{"formula": "AuBr3", "sg": "P-1", "case": "under 4.5 GPa pressure", "xc": "DD-RSH-CAM", "calculated direct gap E_g,dir [eV]": 1.603}
{"formula": "ordered Sc0.5In0.25Al0.25N", "sg": "P2/m", "case": "+1.2% [100] uniaxial strain", "xc": "WC", "calculated direct gap E_g,dir [eV]": 1.471}
{"formula": "Ag5FH4", "sg": "R-3m", "case": "cell parameters taken from Na5H4F", "xc": "HISS", "calculated direct gap E_g,dir [eV]": 1.792}
{"formula": "Al2Na2OSe3", "sg": "C2", "xc": "HISS", "calculated direct gap E_g,dir [eV]": 4.279, "hole effective mass (harmonic mean over directions) [m_0]": 1.037, "shear modulus (VRH average) [GPa]": 17.09, "Hill-averaged Young's modulus [GPa]": 44.48, "ν_H": 0.302, "longitudinal wave velocity of the polycrystalline aggregate [km/s]": 4.247}
{"formula": "Be2PdO4", "sg": "Cmmm", "xc": "r²SCAN+D3(BJ)", "calculated direct gap E_g,dir [eV]": 2.154}
{"formula": "Ag3SbSe3", "sg": "R3c", "xc": "r2SCAN", "calculated direct gap E_g,dir [eV]": 1.444}
{"formula": "Mg2Hg3S4Se", "sg": "R3m", "xc": "HSE06", "calculated direct gap E_g,dir [eV]": 0.900}
{"formula": "AlBCu2Se4", "sg": "I-4", "xc": "HSE06", "calculated direct gap E_g,dir [eV]": 2.653}
{"formula": "Pb3S4SeSn2", "sg": "R3m", "case": "-0.8% (0001) biaxial strain", "xc": "HSE06", "calculated direct gap E_g,dir [eV]": 0.300}
{"formula": "HNSr2", "sg": "P-3m1", "case": "cell parameters taken from Ba2NH", "xc": "r²SCAN+D3(BJ)", "calculated direct gap E_g,dir [eV]": 2.115}
{"formula": "AgSScSe", "sg": "Cm", "xc": "PBEsol", "calculated direct gap E_g,dir [eV]": 1.169}
{"formula": "ordered Mg0.4Cd0.2Zn0.4O", "sg": "Imm2", "xc": "r²SCAN+D3(BJ)", "calculated direct gap E_g,dir [eV]": 1.511}
{"formula": "AgO8ScW2", "sg": "I-4m2", "case": "under 7.5 GPa pressure", "xc": "HSE06", "calculated direct gap E_g,dir [eV]": 2.718}
{"formula": "CaLiN", "sg": "P4_2/mmc", "xc": "HSE03", "calculated direct gap E_g,dir [eV]": 2.247}
{"formula": "InAl5As3Sb3", "sg": "P3m1", "case": "-1% biaxial strain in the (11-20) plane", "xc": "PBEsol", "calculated direct gap E_g,dir [eV]": 0.319}
{"formula": "OPb", "sg": "I4/m", "xc": "mBEEF", "calculated direct gap E_g,dir [eV]": 2.198, "measured": "OPb (P4/nmm): smallest direct gap 2.84 eV (300 K, optical absorption)"}